With HSE06, we obtain for HfRuIrAl (F-43m) a computed least direct gap of 0.64 eV, a computed band gap with spin-orbit coupling of 0.49 eV and a computed least direct gap with spin-orbit coupling of 0.54 eV.
Calculations on CmTe2O5Br (I4/mmm) with r²SCAN+rVV10 yield a computed least direct gap of 2.99 eV.
Calculations on NaBiIn4S8 (R3m) with HSE06 yield a computed least direct gap of 1.50 eV, a computed band gap with spin-orbit coupling of 0.64 eV and a computed least direct gap with spin-orbit coupling of 1.50 eV.
With HSE06, we obtain for CrSnGeO6 (P42nm) a computed least direct gap of 2.01 eV and a computed band gap with spin-orbit coupling of 2.01 eV.
With HSE06, we obtain for Rb2KUCl8 (P2/m) a computed least direct gap of 2.11 eV.
Calculations on Ag2HgSiSe3S (Cm) with GW (G0W0 from r²SCAN) yield a computed least direct gap of 1.34 eV, a quasiparticle weight at valence top of 0.75, a quasiparticle weight at conduction bottom of 0.78, a computed band gap with spin-orbit coupling of 1.28 eV and a computed least direct gap with spin-orbit coupling of 1.33 eV.
With HSE06, we obtain for Mn2VO3(PO4) (Cm) a computed least direct gap of 2.59 eV.
Calculations on Mg2VN3 (C2/c) with r²SCAN yield a computed least direct gap of 1.06 eV.
Calculations on ScPSe2S2 (P-1) with HSE06 yield a computed least direct gap of 2.36 eV and a computed band gap with spin-orbit coupling of 2.24 eV.
With HSE06, we obtain for K2MnInCl6 (P-1) a computed least direct gap of 2.53 eV.
With HSE06, we obtain for Na2CeYS4 (P2/m) a computed least direct gap of 2.79 eV.
With HSE06, we obtain for Rb2ZnP2Se6 (P-1) a computed least direct gap of 2.83 eV and a computed band gap with spin-orbit coupling of 2.81 eV.
With r²SCAN+rVV10, we obtain for NaInSn2I6 (R3) a computed least direct gap of 1.43 eV and a computed band gap with spin-orbit coupling of 1.12 eV.
Calculations on C16H18N4Na2O12V2 (P-1) with HSE06 yield a computed least direct gap of 2.42 eV and a computed band gap with spin-orbit coupling of 2.42 eV.
Calculations on C6H11N3 (C2/c) with HSE06 yield a computed least direct gap of 5.39 eV and a computed band gap with spin-orbit coupling of 5.37 eV.
Calculations on InIrS (Pmn21) with HSE06 yield a computed least direct gap of 1.21 eV, a computed band gap with spin-orbit coupling of 0.83 eV and a computed least direct gap with spin-orbit coupling of 0.98 eV.
With HSE06, we obtain for Zn2Ti3O8 (P63mc) a computed least direct gap of 4.11 eV and a computed band gap with spin-orbit coupling of 4.04 eV.
With HSE06, we obtain for KAmO3 (Pm-3m) a computed least direct gap of 2.63 eV.
With HSE06, we obtain for CsKNa2S2 (P4mm) a computed least direct gap of 3.48 eV and a computed band gap with spin-orbit coupling of 3.34 eV.
Calculations on LiTlCdO3 (P21/m) with HSE06 yield a computed least direct gap of 1.45 eV, a computed band gap with spin-orbit coupling of 1.45 eV and a computed least direct gap with spin-orbit coupling of 1.45 eV.
Calculations on Tl2PbBr2F2 (I4/mmm) with HSE06 yield a computed least direct gap of 3.77 eV, a computed band gap with spin-orbit coupling of 3.06 eV and a computed least direct gap with spin-orbit coupling of 3.11 eV.
With r²SCAN+rVV10, we obtain for CaYAgTe3 (Pnma) a computed least direct gap of 1.10 eV and a computed band gap with spin-orbit coupling of 0.94 eV.
With r²SCAN, we obtain for EuLuF5 (C2/c) a computed least direct gap of 1.31 eV.
As measured, EuH2 (Pnma) has a band gap of 1.85 eV (optical absorption). With HSE06, we obtain for EuH2 (europium(II) hydride) (Pnma) a computed least direct gap of 1.83 eV.